| Formula | Space group | Theory | Result | experiment |
|---|---|---|---|---|
| BaCN₂ | I4/mcm | hybrid DFT (HSE06) | theoretical VBM–CBM gap 3.83 eV | - |
| Fe₃(H₂PO₄)(PO₄)(OH)₅·H₂O | Cm | r2SCAN+U+rVV10 | theoretical VBM–CBM gap 2.55 eV | - |
| TlGaO₂ | Ima2 | r2SCANh | theoretical direct gap E_g^dir 3.48 eV; theoretical E_g (with SOC) 3.14 eV; theoretical density 8.14 g/cc; decomposition energy ΔE_d (compound minus competing phases) -16 meV/atom | - |
| Ni3Sn-type La₃Al | P6₃/mmc | DFT (r2SCAN) | heat of formation -0.26 eV per atom | - |
| NaLi₂NbO₄ | I-42m | DFT (r2SCAN) | theoretical VBM–CBM gap 5.38 eV | - |
| YFe₃Ir₂ | P6/mmm | DFT (PBE) | heat of formation -0.22 eV per atom | - |
| K₃TaS₄ | Pnma | DFT (r2SCAN) | high-frequency dielectric constant ε_∞ (r2SCAN) 3.55 | - |
| NiMnO₂ | R-3m | DFT (r2SCAN) | theoretical VBM–CBM gap 1.53 eV | - |
| MnGa2Se4 | I-4 | DFT (PBE) | atomic volume 25.7 Å^3/atom | volume = 24.76 Å³/atom (diffraction) |
| Rb₂CuInBr₆ | I4/m | r2SCAN+rVV10 | theoretical density 4.64 g/cc; decomposition energy ΔE_d (compound minus competing phases) 24 meV/atom; E_coh per atom 3.02 eV per atom | - |
| Co2CrGe | Fm-3m | DFT (PBE) | atomic volume 11.8 Å^3/atom | - |
| AgCrSe₂ | P6₃mc | DFT (r2SCAN) | magnetic moment 0.00 μB per atom | AgCrSe2 (hexagonal delafossite-type, polar R3m): saturation moment per atom = 0.7 μB (single crystal, in a saturating field, pulsed-field magnetization) |